Computed values

With PBEsol, we obtain for YAlCO (#186) a hole effective mass (harmonic mean over directions) of 0.637 m0, a G_Hill of 103.2 GPa, a modulus of elasticity (Hill average) of 255.3 GPa, an elastic constant C11 of 300.1 GPa and an elastic constant C12 of 80.85 GPa. Calculations on HgIn4As4S (#160) with TASK yield a conduction-band effective mass of 0.04 m0. Calculations on GaAl6BN8 (#216) (P = 4.5 GPa) with PBEsol (remark: without LO-TO splitting) yield an ω_max(Γ) of 789 cm-1. With r2SCAN, we obtain for NaIn2I3 (#71) ((010) biaxial strain, ε = -3%) a volume of 37.8 A^3/atom. With r2SCAN, we obtain for WP2 (#12) a bulk modulus B_0 of 200 GPa. In experiments on WP2 (Cmc21), the bulk modulus is 234 GPa (equation-of-state fit to compression data). With HSE06, we obtain for ZrAu2In (#47) (same cell size and shape as ZrIr2In) a density of states N(E) averaged over approximately E_F ± 0.2 eV of 0.413 states/eV per atom and an average Fermi velocity of 6.860 10⁵ m/s. Calculations on NaAgS (#216) with PBEsol0 yield a calculated bandgap energy of 1.94 eV. Calculations on NaCuF6 (R-3m) (at 1.5 GPa) with PET-OMat-S (machine-learned potential) (remark: without LO-TO splitting) yield an ω_max(Γ) of 592 cm-1. Calculations on V5Pd (#65) with WC yield a density of states N(E) averaged over approximately E_F ± 0.2 eV of 0.924 states/eV per atom. Calculations on PbAl2S4 (#97) with G0W0+BSE yield a real part of the complex refractive index at 589 nm with excitonic effects of 2.885. Calculations on Nb2IrPd (#123) with MS2 yield a formation energy of -0.47 eV/atom. With HSEsol, we obtain for PbBi2HfO6 (#146) a calculated E_g^dir of 3.388 eV.